Computed values

With LDA (VWN), we obtain for Cu4 Hf1 Mg1 [F-43m] a density of states within about 0.2 eV of the Fermi level of 0.363 states/eV per atom.
Calculations on Cd1 O3 Sn1 [R-3c] ((0001) plane strained biaxially by -2%) with WC yield a calculated smallest direct gap of 0.923 eV. Measurements on unstrained Cd1 O3 Sn1 (Pnma) find an optical gap of 3.0 eV (at an unstated temperature).
With BEEF-vdW, we obtain for Ta5Al [C2/m] a calculated band gap of 0.00 eV.
Calculations on CmSi2 [I41/amd] with WC yield a net moment of 2.09 μB per atom.
With HSE, we obtain for Ba1 Hf1 N2 O8 [P-3] a volume of 12.4 Å³ per atom.
Calculations on S2 Ta1 [R3m] (under 6 GPa pressure) with rVV10 yield a bulk modulus of 93 GPa.
Calculations on Ca1 Cu4 Mg1 Sb4 Sr2 [C2/m] ((001) plane strained biaxially by -1%) with r²SCAN yield a longest distance from Mg to its first shell of neighbours of 3.208 Å and a strain normal to the (001) plane of 0.578 %.
Calculations on Mg4 S10 Se1 Te1 [P-1] (under 1 GPa pressure) with r²SCAN yield a density of states within about 0.4 eV of the Fermi level of 0.212 states/eV per atom.
With DD-RSH-CAM, we obtain for C18H10S4 [P-1] (under 8 GPa pressure) a calculated smallest direct gap of 1.169 eV.
With HSE, we obtain for Ga1 N2 Sc1 [R-3m] a calculated smallest direct gap of 4.149 eV.
With HSE, we obtain for Co2 Mo4 Ta3 [P-3m1] a density of states within about 0.2 eV of the Fermi level of 0.639 states/eV per atom, a spin polarisation near the Fermi level of 22.26 % and a largest spin moment on one atom of 2.151 μB.
Calculations on Ca1 In2 Sb1 [P4/mmm] with r²SCAN (remark: doubtful: the k-mesh, or the interpolation on it, may be too coarse) yield a lattice constant a of 4.538 Å, a lattice constant c of 5.272 Å and a mean distance to the nearest neighbour of 3.209 Å.